Computed values

Formula  Space group  Case  Functional  Result  lab value
BeHfN$_2$  P3m1, trigonal  -  DFT-PBE  mass per unit volume 8.51 g cm⁻³; energy relative to the most stable decomposition products 138 meV per atom; cohesive energy 6.39 eV/atom  -
Ta$_3$Fe$_2$SiC$_3$  P4/mmm, tetragonal  -  DFT (r2SCAN)  maximum local moment m$_{max}$ 1.99 μ_B; saturation magnetisation μ_0M_s 0.00 T; magnitude of the spin polarisation of the Fermi-level density of states 0.0 %; energy by which FM order is favored over the best competing order -19 meV per magnetic atom  -
LiMn2N3  P3112  -  DFT (r2SCAN)  enthalpy of formation -0.57 eV/atom  -
GaCrV$_2$O$_6$  R3, rhombohedral  -  r2SCAN+U  mass per unit volume 5.34 g cm⁻³  -
RhPt$_4$Al$_3$  Pbam, orthorhombic  -  DFT-PBE  mass per unit volume 13.68 g cm⁻³; energy relative to the most stable decomposition products 2 meV per atom; cohesive energy 5.68 eV/atom; DOS(E$_F$) 0.24 per eV per atom  -
Ti$_2$BeB$_4$  Immm, orthorhombic  -  DFT (r2SCAN)  mass per unit volume 3.80 g cm⁻³; energy relative to the most stable decomposition products 562 meV per atom; cohesive energy 5.81 eV/atom; DOS(E$_F$) 0.27 per eV per atom  -
KIr$_2$Sb$_2$  I4/mmm, tetragonal  -  DFT (r2SCAN)  mass per unit volume 8.73 g cm⁻³; energy relative to the most stable decomposition products 5 meV per atom; cohesive energy 4.40 eV/atom; DOS(E$_F$) 0.32 per eV per atom  -
CoPdCl$_4$  P2$_1$/m, monoclinic  -  r2SCAN+U  net spin moment 0.00 Bohr magnetons per atom  -
RaCd$_2$As$_2$  Pnma, orthorhombic  -  HSEsol  enthalpy of formation -0.69 eV/atom  -
SrRh$_2$Bi$_2$  P3$_2$21, trigonal  -  DFT-PBEsol  enthalpy of formation -0.25 eV/atom  -
Tl2AcInTe4  I-42m  -  hybrid DFT (HSE06)  computed minimum direct band gap 1.31 eV  -
NiPtF$_6$  P$\bar{3}$1c, trigonal  -  DFT-PBE  V/N 12.2 A^3/atom  NiPtF6 (R-3): volume 12.00 Å³/atom (diffraction)
ScBO3  R32  -  DFT (r2SCAN)  computed bandgap energy 4.62 eV  -
LaRh2Ir3  P6/mmm  -  DFT (r2SCAN)  mass per unit volume 14.55 g cm⁻³; cohesive energy 6.42 eV/atom; DOS(E$_F$) 1.11 per eV per atom  -
Ag2TeS3  P-1  -  r2SCAN+rVV10  mass per unit volume 5.66 g cm⁻³; energy relative to the most stable decomposition products 14 meV per atom; cohesive energy 3.08 eV/atom  -
Ca$_3$La$_4$Cr$_2$N$_8$  C2/m, monoclinic  -  DFT (r2SCAN)  maximum local moment m$_{max}$ 0.67 μ_B; saturation magnetisation μ_0M_s 0.00 T; magnitude of the spin polarisation of the Fermi-level density of states 0.0 %; energy by which FM order is favored over the best competing order -4.6 meV per magnetic atom  -
Li$_2$Sr$_2$Nb$_3$O$_{10}$  I4/mmm, tetragonal  -  DFT (r2SCAN)  V/N 12.2 A^3/atom  -
Ba3Fe2O7  P3m1  -  r2SCAN+U  enthalpy of formation -2.22 eV/atom  -
LiFeI4  I-4  -  r2SCAN+rVV10  computed minimum direct band gap 1.35 eV  -
Tl$_3$TaSe$_6$  P1, triclinic  -  DFT (r2SCAN)  net spin moment 0.00 Bohr magnetons per atom  -
rubidium perchlorate  Pnma, orthorhombic  -  hybrid DFT (HSE06)  enthalpy of formation -0.64 eV/atom  formation enthalpy -100.87 kcal/mol (298 K)
RbMnScSe$_3$  Cmcm, orthorhombic  -  r2SCAN+rVV10  net spin moment 0.00 Bohr magnetons per atom  -
Mn$_3$Ge$_2$As  Cmcm, orthorhombic  -  DFT (r2SCAN)  enthalpy of formation -0.24 eV/atom  -
Zr2CH  P3m1  -  DFT (r2SCAN)  V/N 13.2 A^3/atom  -
LiAg$_3$F$_6$  R$\bar{3}$, rhombohedral  -  DFT (r2SCAN)  V/N 12.6 A^3/atom  -
Na$_4$Bi$_2$HgO$_8$  P2, monoclinic  -  DFT (r2SCAN)  mass per unit volume 6.53 g cm⁻³; energy relative to the most stable decomposition products 30 meV per atom; cohesive energy 3.40 eV/atom  -
CaNiSbH  Pnma, orthorhombic  -  DFT (r2SCAN)  V/N 16.0 A^3/atom  -
Si$_2$H$_4$Cl$_3$  P1, triclinic  -  PBE+D3  net spin moment 0.00 Bohr magnetons per atom  -
KAgTe  Cmme, orthorhombic  -  DFT (r2SCAN)  computed minimum direct band gap 2.59 eV  -
K2TaNbO6  R3m  -  DFT (r2SCAN)  V/N 12.8 A^3/atom  -
yttrium hydroxide  P2$_1$, monoclinic  -  DFT (r2SCAN)  net spin moment 0.00 Bohr magnetons per atom  -
LiTaIrIn  F-43m  start: HSE06  GW (G0W0@HSE06)  computed bandgap energy 1.26 eV  -